First-principles data

Formula, Symmetry, Case, Functional, Remark, Result, observed
Sn3PtS6Te2, Cm, "Al substituting for Sn (next to 4 S and 2 Te), 1 in 12", HSE06 hybrid DFT, -, theoretical maximum gap around the Fermi energy 0.299 eV; theoretical E_gap (HOMO-LUMO) 0.000 eV, -
cadmium titanate, Pmc2_1, -, HSE06 hybrid DFT, -, theoretical maximum gap around the Fermi energy 3.965 eV; theoretical E_gap (HOMO-LUMO) 3.965 eV, "CdTiO3 (Pnma): band gap 2.8 eV (powder, diffuse reflectance)"
SrCaTi2O6, I-42m, "neutral vacancy on the Ti sublattice (VTi), supercell of 40 atoms", r2SCAN meta-GGA, -, theoretical maximum gap around the Fermi energy 2.037 eV; theoretical E_gap (HOMO-LUMO) 0.000 eV, -
InGa3Al3N7, R3m, "neutral vacancy on the Al sublattice (VAl) (site 1 of 3), supercell of 42 atoms", HSE06 hybrid DFT, -, theoretical maximum gap around the Fermi energy 0.528 eV; theoretical E_gap (HOMO-LUMO) 0.309 eV; net magnetic moment of the simulation cell (spin only) 3 μB; highest spin moment of any atom 0.625 μB, -
B4PAs2Sb, Pmm2, "substitutional Si on the P site (SiP), 1 of 8 replaced", r2SCAN meta-GGA, -, theoretical maximum gap around the Fermi energy 0.808 eV; theoretical E_gap (HOMO-LUMO) 0.000 eV, -
tetragonal silver indium selenide, -, "substitutional Ga on the In site (GaIn), 1 of 10 replaced", HSE03, -, theoretical maximum gap around the Fermi energy 0.843 eV; theoretical E_gap (HOMO-LUMO) 0.843 eV, "undoped AgInSe2 (chalcopyrite, I-42d): band gap 1.2 eV (direct)"
GeGa4Se7, Pc, -, HISS, -, theoretical maximum gap around the Fermi energy 2.848 eV; theoretical E_gap (HOMO-LUMO) 2.848 eV, -
Y2Sc5InN8, C2/m, "neutral vacancy on the Sc sublattice (VSc) (site 3 of 3), supercell of 32 atoms", DD-RSH-CAM, "doubtful: the moment doesn't fit the electron count, so bands are partly filled on this k-mesh", theoretical maximum gap around the Fermi energy 0.260 eV; theoretical E_gap (HOMO-LUMO) 0.000 eV; net magnetic moment of the simulation cell (spin only) 2.5 μB; highest spin moment of any atom 0.665 μB, -
half-Heusler HfRhAs, F-43m, "neutral Rh interstitial, 24-atom cell", DD-RSH-CAM, "doubtful: the moment doesn't fit the electron count, so bands are partly filled on this k-mesh", theoretical maximum gap around the Fermi energy 0.519 eV; theoretical E_gap (HOMO-LUMO) 0.000 eV; net magnetic moment of the simulation cell (spin only) 1.25 μB; highest spin moment of any atom 0.768 μB, -
BaSi4O9, P-6c2, "Ru substituting for Si (4-fold site), 1 in 8", HSE06 hybrid DFT, -, theoretical maximum gap around the Fermi energy 3.174 eV; theoretical E_gap (HOMO-LUMO) 3.174 eV, -
Ga3Al2N2As3, Cm, "neutral native As interstitial (As_{i}), supercell of 40 atoms", HSE12s, -, theoretical maximum gap around the Fermi energy 0.400 eV; theoretical E_gap (HOMO-LUMO) 0.400 eV; net magnetic moment of the simulation cell (spin only) 1 μB; highest spin moment of any atom 0.133 μB, -
Ba3Sc2Cu2O5S2, I4/mmm, "neutral Sc-on-Cu antisite (ScCu), supercell of 28 atoms", DFT (PBEsol), -, theoretical maximum gap around the Fermi energy 1.908 eV; theoretical E_gap (HOMO-LUMO) 0.000 eV, "undoped Ba3Sc2Cu2O5S2 (I4/mmm): band gap 3.27 eV (powder, diffuse reflectance)"
CdCr2SnO6, R3, "substitutional Ga on the Cd site (GaCd), 1 of 4 replaced", r2SCAN meta-GGA, -, theoretical maximum gap around the Fermi energy 1.763 eV; theoretical E_gap (HOMO-LUMO) 0.000 eV, -
PbBi2SnO6, R-3, -, r2SCAN meta-GGA, -, theoretical maximum gap around the Fermi energy 2.006 eV; theoretical E_gap (HOMO-LUMO) 2.006 eV, -
Cu2HgSiS4, Pmn2_1, "substitutional Te on the Hg site (TeHg), 1 of 4 replaced", HSE06 hybrid DFT, -, theoretical maximum gap around the Fermi energy 0.737 eV; theoretical E_gap (HOMO-LUMO) 0.737 eV; net magnetic moment of the simulation cell (spin only) 2 μB; highest spin moment of any atom 0.571 μB, -
Cd3In2GeO8, Cm, "neutral vacancy on the O sublattice (VO) (site 7 of 8), supercell of 28 atoms", HSE12, -, theoretical maximum gap around the Fermi energy 1.886 eV; theoretical E_gap (HOMO-LUMO) 1.886 eV, -
chalcopyrite-type P₂SnZn, -, "erbium at the tin position, on 1 of 8 sublattice sites", HSE06 hybrid DFT, doubtful, theoretical maximum gap around the Fermi energy 1.693 eV; net magnetic moment of the simulation cell (spin only) 2.75 μB; highest spin moment of any atom 2.961 μB, "undoped P2SnZn (chalcopyrite, I-42d): band gap 1.6 eV"
ordered CdS0.25Te0.75, Pmm2, -, rev-vdW-DF2, -, theoretical maximum gap around the Fermi energy 0.337 eV; theoretical E_gap (HOMO-LUMO) 0.337 eV, -
Li4Ti5O12, C2/c, -, HSE06 hybrid DFT, -, theoretical maximum gap around the Fermi energy 4.431 eV; theoretical E_gap (HOMO-LUMO) 4.431 eV, "Li4Ti5O12 (alloy, Fd-3m): band gap 3.14 eV (film, 295 K, spectroscopic ellipsometry)"
Li5PS, P4/mmm, "substitutional As on the P site (AsP), 1 of 8 replaced", HSE06 hybrid DFT, -, theoretical maximum gap around the Fermi energy 2.084 eV; theoretical E_gap (HOMO-LUMO) 2.084 eV, -
K2CuVS4, Fddd, "P substituting for S, 1 in 16", HSE06 hybrid DFT, -, theoretical maximum gap around the Fermi energy 1.125 eV; theoretical E_gap (HOMO-LUMO) 1.125 eV; net magnetic moment of the simulation cell (spin only) 1 μB; highest spin moment of any atom 0.343 μB, -
Th3As4, I-43d, "substitutional Ge on the As site (GeAs), 1 of 16 replaced", r2SCAN meta-GGA, -, theoretical maximum gap around the Fermi energy 0.207 eV; theoretical E_gap (HOMO-LUMO) 0.000 eV, undoped Th3As4 (I-43d): band gap 0.43 eV (experimental value quoted from the Gmelin handbook)
half-Heusler TiPtGe, -, -, rev-vdW-DF2, -, theoretical maximum gap around the Fermi energy 0.893 eV; theoretical E_gap (HOMO-LUMO) 0.893 eV, -
silica, Ibam, "substitutional Ir on the Si site (IrSi) (site 1 of 2), 16.7% Ir substitution", HSE06 hybrid DFT, -, theoretical maximum gap around the Fermi energy 2.092 eV; theoretical E_gap (HOMO-LUMO) 2.092 eV; net magnetic moment of the simulation cell (spin only) 1 μB; highest spin moment of any atom 0.478 μB, "undoped SiO2 (quartz, P3121): band gap 9.3 eV (single crystal, 298 K, indirect)"
chalcopyrite copper aluminum diselenide, -, "substitutional Ni on the Cu site (NiCu), 25% Ni substitution", DFT (PBEsol), doubtful, theoretical maximum gap around the Fermi energy 0.449 eV, "undoped CuAlSe2 (chalcopyrite, I-42d): band gap 2.7 eV (direct)"
chalcopyrite CuBSe2, I-42d, -, vdW-DF, -, theoretical maximum gap around the Fermi energy 1.899 eV; theoretical E_gap (HOMO-LUMO) 1.899 eV, -
ordered In0.5Ga0.5Te, -, 2D sheet, DFT-LDA, -, theoretical maximum gap around the Fermi energy 1.169 eV; theoretical E_gap (HOMO-LUMO) 1.169 eV, -
YAgS2, Pnma, "neutral Y vacancy, 32-atom cell", HSE06 hybrid DFT, -, theoretical maximum gap around the Fermi energy 2.264 eV; theoretical E_gap (HOMO-LUMO) 0.000 eV, -
Ta2VO6, P-31m, "neutral H interstitial defect (H_{i}), supercell of 27 atoms", HSE06 hybrid DFT, -, theoretical maximum gap around the Fermi energy 1.534 eV; theoretical E_gap (HOMO-LUMO) 1.534 eV; net magnetic moment of the simulation cell (spin only) 8 μB; highest spin moment of any atom 2.647 μB, -
chalcopyrite zinc tin arsenide, I-42d, "substitutional Zr on the Zn site (ZrZn), 1 of 8 replaced", HSE06 hybrid DFT, -, theoretical maximum gap around the Fermi energy 0.730 eV; theoretical E_gap (HOMO-LUMO) 0.000 eV, undoped ZnSnAs2 (I-42d): band gap 0.73 eV
tavorite LiNiSO4F, -, "neutral S-on-Ni antisite (SNi) (site 1 of 2), supercell of 32 atoms", HSE06 hybrid DFT, -, theoretical maximum gap around the Fermi energy 3.005 eV; theoretical E_gap (HOMO-LUMO) 3.005 eV; net magnetic moment of the simulation cell (spin only) 0.000 μB; highest spin moment of any atom 1.780 μB, -
LiSr3Be3B3O9F4, R3m, -, HSE06 hybrid DFT, -, theoretical maximum gap around the Fermi energy 6.817 eV; theoretical E_gap (HOMO-LUMO) 6.817 eV, -